Within PBE+D3, rhombohedral Sb₂SSeTe (R3m) is found to have an elastic constant C33 of 44.42 GPa, an elastic constant C44 of 27.96 GPa and a Poisson's ratio (Hill average) of 0.238. trigonal Bi₂Mg₂Ba (P-3m1) (same cell size and shape as BaMg₂Sb₂) was studied in PBE, where its elastic constant C33 equals 66.74 GPa, its elastic constant C44 equals 26.44 GPa, its Poisson's ratio (Hill average) equals 0.263, its longitudinal speed of sound in a polycrystal equals 3.424 km/s, its transverse speed of sound in a polycrystal equals 1.941 km/s and its elastic Debye temperature equals 200.2 K. Within PBE+D3(BJ), Nb2W2SSe7 (P3m1) is found to have an elastic constant C33 of 71.39 GPa and an elastic constant C44 of 13.65 GPa. Within PBEsol, tetragonal Ti₂HfN₂O (I4mm) is found to have an elastic constant C33 of 485.2 GPa, an elastic constant C44 of 86.73 GPa, a Poisson's ratio (Hill average) of 0.282, a longitudinal speed of sound in a polycrystal of 7.118 km/s, a transverse speed of sound in a polycrystal of 3.924 km/s and an elastic Debye temperature of 600.1 K. trigonal ordered In₀.₅Ga₀.₅N (P3m1) was studied in PBE, where its elastic constant C33 equals 283.6 GPa, its elastic constant C44 equals 59.18 GPa, its Poisson's ratio (Hill average) equals 0.286, its Vickers hardness (empirical estimate) equals 10.51 GPa, its longitudinal speed of sound in a polycrystal equals 6.038 km/s and its transverse speed of sound in a polycrystal equals 3.304 km/s. Within LDA, Cd3S2Se (P-3m1) is found to have an elastic constant C33 of 128.2 GPa, an elastic constant C44 of 48.09 GPa, a Poisson's ratio (Hill average) of 0.309, a longitudinal speed of sound in a polycrystal of 4.580 km/s, a transverse speed of sound in a polycrystal of 2.406 km/s and an elastic Debye temperature of 295.2 K. LiCl (P63mc) was studied in PBEsol+U, where its elastic constant C33 equals 34.69 GPa and its elastic constant C44 equals 8.18 GPa. Within PBEsol, Ba2ScTaO6 (P4/mmm) is found to have an elastic constant C33 of 273.1 GPa, an elastic constant C44 of 88.99 GPa, a Poisson's ratio (Hill average) of 0.240, a longitudinal speed of sound in a polycrystal of 6.399 km/s, a transverse speed of sound in a polycrystal of 3.744 km/s and an elastic Debye temperature of 515.2 K. Nb3Se4 (P63/m) (on the lattice of Nb3Te4) was studied in r2SCAN, where its elastic constant C33 equals 80.81 GPa, its elastic constant C44 equals 28.53 GPa, its Poisson's ratio (Hill average) equals 0.041, its longitudinal speed of sound in a polycrystal equals 2.530 km/s, its transverse speed of sound in a polycrystal equals 1.750 km/s and its elastic Debye temperature equals 190.1 K. Within PBE, TaWRh6 (P4/mmm) is found to have an elastic constant C33 of 441.8 GPa and an elastic constant C44 of 194.3 GPa. InGaAlAs3 (P3m1) was studied in r2SCAN, where its elastic constant C33 equals 138.5 GPa, its elastic constant C44 equals 34.58 GPa, its Poisson's ratio (Hill average) equals 0.257, its Vickers hardness (empirical estimate) equals 5.853 GPa, its longitudinal speed of sound in a polycrystal equals 4.921 km/s and its transverse speed of sound in a polycrystal equals 2.813 km/s. Within PBE, trigonal InCu₂ScO₄ (P-3m1) is found to have an elastic constant C33 of 331.0 GPa, an elastic constant C44 of 19.25 GPa, a Poisson's ratio (Hill average) of 0.356, a longitudinal speed of sound in a polycrystal of 5.840 km/s, a transverse speed of sound in a polycrystal of 2.762 km/s and an elastic Debye temperature of 386.9 K. trigonal Ga₂AlSb₃ (P3m1) was studied in LDA, where its elastic constant C33 equals 112.6 GPa, its elastic constant C44 equals 29.92 GPa, its Poisson's ratio (Hill average) equals 0.250, its Vickers hardness (empirical estimate) equals 5.090 GPa, its longitudinal speed of sound in a polycrystal equals 4.388 km/s and its transverse speed of sound in a polycrystal equals 2.532 km/s. Within PBE, trigonal Cd₂CaP₂ (P-3m1) is found to have an elastic constant C33 of 89.59 GPa, an elastic constant C44 of 31.56 GPa, a Poisson's ratio (Hill average) of 0.247, a longitudinal speed of sound in a polycrystal of 4.658 km/s, a transverse speed of sound in a polycrystal of 2.700 km/s and an elastic Debye temperature of 314.6 K. rhombohedral tungsten disulphide was studied in vdW-DF-cx, where its elastic constant C33 equals 53.08 GPa, its elastic constant C44 equals 20.99 GPa and its Poisson's ratio (Hill average) equals 0.203. Within PBE+D3(BJ), 1T-tin(IV) selenide (P-3m1) is found to have an elastic constant C33 of 31.14 GPa, an elastic constant C44 of 10.85 GPa and a Poisson's ratio (Hill average) of 0.260. wurtzite magnesium selenide was studied in PBEsol, where its elastic constant C33 equals 68.28 GPa, its elastic constant C44 equals 13.75 GPa, its Poisson's ratio (Hill average) equals 0.363, its longitudinal speed of sound in a polycrystal equals 4.530 km/s, its transverse speed of sound in a polycrystal equals 2.103 km/s and its elastic Debye temperature equals 237.5 K. Within GFN1-xTB (tight binding), trigonal ordered Si₀.₅Ge₀.₅ (P3m1) is found to have an elastic constant C33 of 149.6 GPa and an elastic constant C44 of 29.45 GPa. germanane (germanium monohydride) (P-3m1) was studied in LDA, where its elastic constant C33 equals 18.34 GPa, its elastic constant C44 equals 14.14 GPa and its Poisson's ratio (Hill average) equals 0.187. hexagonal GaP (gallium(III) phosphide) (P6₃/mmc) (external pressure of 1.5 GPa) was studied in rev-vdW-DF2, where its elastic constant C33 equals 25.51 GPa, its elastic constant C44 equals 3.75 GPa and its Poisson's ratio (Hill average) equals 0.357. In the lab, GaP (F-43m) at ambient pressure shows a Poisson's ratio of 0.31 (single crystal). Within PBE, tetragonal ordered Mg₀.₇₅Zn₀.₂₅O (P4/mmm) is found to have an elastic constant C33 of 255.7 GPa, an elastic constant C44 of 122.6 GPa, a Poisson's ratio (Hill average) of 0.230, a longitudinal speed of sound in a polycrystal of 8.191 km/s, a transverse speed of sound in a polycrystal of 4.848 km/s and an elastic Debye temperature of 747.8 K. Within r2SCAN, AlPO4 (I-4) is found to have an elastic constant C33 of 66.56 GPa and an elastic constant C44 of 17.31 GPa. Within PBE, tetragonal ordered Hf₀.₅Zr₀.₅O₂ (P-4m2) is found to have an elastic constant C33 of 261.6 GPa, an elastic constant C44 of 5.21 GPa and a Poisson's ratio (Hill average) of 0.381. rhombohedral SbAlSe₂Te (R3m) was studied in PBE+D3(BJ), where its elastic constant C33 equals 44.51 GPa, its elastic constant C44 equals 13.95 GPa and its Poisson's ratio (Hill average) equals 0.295. hexagonal ScN (scandium mononitride) (P6₃mc) (same cell size and shape as InN) was studied in PBE, where its elastic constant C33 equals 119.5 GPa, its elastic constant C44 equals 57.23 GPa, its Poisson's ratio (Hill average) equals 0.257, its longitudinal speed of sound in a polycrystal equals 7.201 km/s, its transverse speed of sound in a polycrystal equals 4.117 km/s and its elastic Debye temperature equals 539.4 K. In experiments on unstrained ScN (Fm-3m), the Debye temperature is 721 K. delafossite AgScO₂ was studied in PBEsol, where its elastic constant C33 equals 356.1 GPa, its elastic constant C44 equals 12.32 GPa and its Poisson's ratio (Hill average) equals 0.368. wurtzite CdTe (P63mc) was studied in r2SCAN, where its elastic constant C33 equals 69.48 GPa, its elastic constant C44 equals 11.53 GPa, its Poisson's ratio (Hill average) equals 0.347, its longitudinal speed of sound in a polycrystal equals 3.214 km/s, its transverse speed of sound in a polycrystal equals 1.556 km/s and its elastic Debye temperature equals 158.7 K. When CdTe (F-43m) is measured, the Poisson's ratio is 0.4. When CdTe (zinc blende, F-43m) is measured, the Debye temperature is 163 K (from elastic constants). When CdTe (zincblende, F-43m) is measured, the longitudinal speed of sound is 3.4 km/s (300 K) and the transverse speed of sound is 1.7 km/s (300 K). Within PBE, wurtzite copper(I) hydride is found to have an elastic constant C33 of 172.8 GPa, an elastic constant C44 of 36.38 GPa, a Poisson's ratio (Hill average) of 0.361, a longitudinal speed of sound in a polycrystal of 4.875 km/s, a transverse speed of sound in a polycrystal of 2.271 km/s and an elastic Debye temperature of 381.2 K. Within PBEsol, PbFCl-type lanthanum oxide iodide (remark: doubtful: it relaxed to a cell whose proportions differ from the given one's by over 8%) is found to have an elastic constant C33 of 16.90 GPa, an elastic constant C44 of 11.17 GPa and a Poisson's ratio (Hill average) of 0.201. Within PBE, trigonal Ga₂Au (P-3m1) is found to have an elastic constant C33 of 151.2 GPa, an elastic constant C44 of 41.09 GPa, a Poisson's ratio (Hill average) of 0.343, a longitudinal speed of sound in a polycrystal of 3.111 km/s, a transverse speed of sound in a polycrystal of 1.520 km/s and an elastic Debye temperature of 191.4 K. When Ga2Au (fluorite, Fm-3m) is measured, the Debye temperature is 196 K. Within r2SCAN+rVV10, hexagonal GaN (gallium(III) nitride) (P-6m2) is found to have an elastic constant C33 of 36.56 GPa, an elastic constant C44 of 19.69 GPa and a Poisson's ratio (Hill average) of 0.292. Experimentally, GaN (P63mc) has a Poisson's ratio of 0.255 (isotropic average of measured elastic constants). Within r2SCAN, α-germanium monotelluride is found to have an elastic constant C33 of 30.30 GPa, an elastic constant C44 of 26.78 GPa, a Poisson's ratio (Hill average) of 0.197, a longitudinal speed of sound in a polycrystal of 3.262 km/s, a transverse speed of sound in a polycrystal of 2.003 km/s and an elastic Debye temperature of 216.8 K. Experimentally, it has a Poisson's ratio of 0.25 (rhombohedral, ceramic, 300 K, derived from ultrasonic sound velocities), a longitudinal speed of sound of 3.3 km/s (polycrystal, resonant ultrasound spectroscopy), a transverse speed of sound of 1.959 km/s (rhombohedral, ceramic, 300 K, ultrasonic flaw detector) and a Debye temperature of 215.3 K (rhombohedral, ceramic, 300 K, from elastic constants, derived from ultrasonic sound velocities).